{"compound": "Li2TaNbO6", "space_group": "R3", "system": "at 6 GPa", "method": "LDA", "calculated minimum direct energy gap [eV]": 3.644}
{"compound": "GeSi2N4", "space_group": "Cc", "system": "-2.4% uniaxial strain along [010], other dimensions held", "method": "HSE06@PBE", "calculated minimum direct energy gap [eV]": 5.078}
{"compound": "HgZnS2", "space_group": "R3m", "method": "B3LYP", "calculated minimum direct energy gap [eV]": 1.856}
{"compound": "Ge2N2O", "space_group": "Cmc21", "system": "+2% biaxial strain in the (100) plane, other dimensions held", "method": "revPBE", "calculated minimum direct energy gap [eV]": 2.454}
{"compound": "zinc-blende SiGe", "space_group": "F-43m", "system": "+1.6% biaxial strain in the (001) plane, other dimensions held", "method": "GW (G₀W₀@PBE)", "calculated minimum direct energy gap [eV]": 2.150}
{"compound": "Li2HfO3 (lithium metahafnate)", "space_group": "C2/m", "system": "+3% biaxial strain in the (001) plane", "method": "HSE06@PBE", "calculated minimum direct energy gap [eV]": 6.535}
{"compound": "LaCo3B4O12", "space_group": "R32", "system": "+2% biaxial strain in the (0001) plane", "method": "HSE06", "calculated minimum direct energy gap [eV]": 3.782}
{"compound": "PbSnO2", "space_group": "P4mm", "system": "+2% uniaxial strain along [001]", "method": "PBE+D3", "calculated minimum direct energy gap [eV]": 1.975}
{"compound": "SnC (tin monocarbide)", "space_group": "P63/mmc", "method": "PBE+D3(BJ)", "remark": "doubtful: the gap is so narrow that the bands may be crossed or inverted", "calculated minimum direct energy gap [eV]": 1.147}
{"compound": "Mg2Pt3O8", "space_group": "R-3m", "method": "GLLB-SC", "calculated minimum direct energy gap [eV]": 3.145}
{"compound": "beta-indium(II) selenide", "experiment": "band gap = 1.28 eV", "method": "r2SCAN+D3(BJ)", "calculated minimum direct energy gap [eV]": 0.784}
{"compound": "cubic lead hafnium oxide", "experiment": "PbHfO3 (perovskite, Pbam): band gap = 3.4 eV (optical measurement)", "method": "HSE06", "calculated minimum direct energy gap [eV]": 3.516}
{"compound": "wurtzite boron nitride", "experiment": "BN (hexagonal (layered), P63/mmc): smallest direct gap = 6.42 eV (film, 300 K, photocurrent excitation spectroscopy)", "method": "PBE0+D4", "calculated minimum direct energy gap [eV]": 10.73}
{"compound": "B20 CoSi", "space_group": "P213", "system": "-3% biaxial strain in the (001) plane, other dimensions held", "method": "PBEsol0", "remark": "doubtful: the step to a band edge, which was taken from another method's bands, may not hold here", "calculated minimum direct energy gap [eV]": 0.871}
{"compound": "Ba2ZrTiO6", "space_group": "P4/mmm", "system": "at 12 GPa", "method": "PBEsol", "calculated minimum direct energy gap [eV]": 2.485}
{"compound": "In7P5As2", "space_group": "Imm2", "system": "Imm2 order with 43% unlike pairs", "method": "HSE06+D3(BJ)", "calculated minimum direct energy gap [eV]": 1.124}
{"compound": "Sc2AlN3", "space_group": "C2/m", "method": "WC", "calculated minimum direct energy gap [eV]": 0.831}
{"compound": "KLiH2S2", "space_group": "P-4m2", "method": "PBE0", "calculated minimum direct energy gap [eV]": 4.943}
{"compound": "AlAs (aluminium arsenide)", "space_group": "P63mc", "system": "on the lattice of AlP", "experiment": "unstrained AlAs (F-43m): smallest direct gap = 3.1 eV", "method": "GW (G₀W₀@PBE)", "calculated minimum direct energy gap [eV]": 3.014}
{"compound": "ScInO3", "space_group": "R32", "system": "-3% biaxial strain in the (0001) plane", "method": "PBE", "calculated minimum direct energy gap [eV]": 3.322}
{"compound": "NaCl-type silver(I) iodide", "system": "+1.6% biaxial strain in the (001) plane, other dimensions held", "experiment": "unstrained AgI (wurtzite, P63mc): band gap = 2.8 eV (300 K)", "method": "LDA", "calculated minimum direct energy gap [eV]": 2.192}
{"compound": "CdMgZn2Te4", "space_group": "Pmm2", "system": "+3% uniaxial strain along [010]", "method": "HSE06@PBE", "calculated minimum direct energy gap [eV]": 1.752}
{"compound": "GaAl2N3", "space_group": "P3m1", "system": "-0.5% biaxial strain in the (0001) plane", "experiment": "GaAl2N3 (alloy, P63mc): band gap = 4.87 eV (film, optical transmittance and reflectance)", "method": "PBE0@PBE", "calculated minimum direct energy gap [eV]": 4.993}
{"compound": "InAl2P3", "space_group": "P3m1", "system": "on the lattice of InAl2As3", "method": "GW (G₀W₀@PBE)", "calculated minimum direct energy gap [eV]": 1.681}